DFT results

DFT-LDA run on InP (R-3m, #166) finished: volume = 25 Å³ per atom [expt.: InP (F-43m): volume = 25.03 Å³/atom (diffraction)]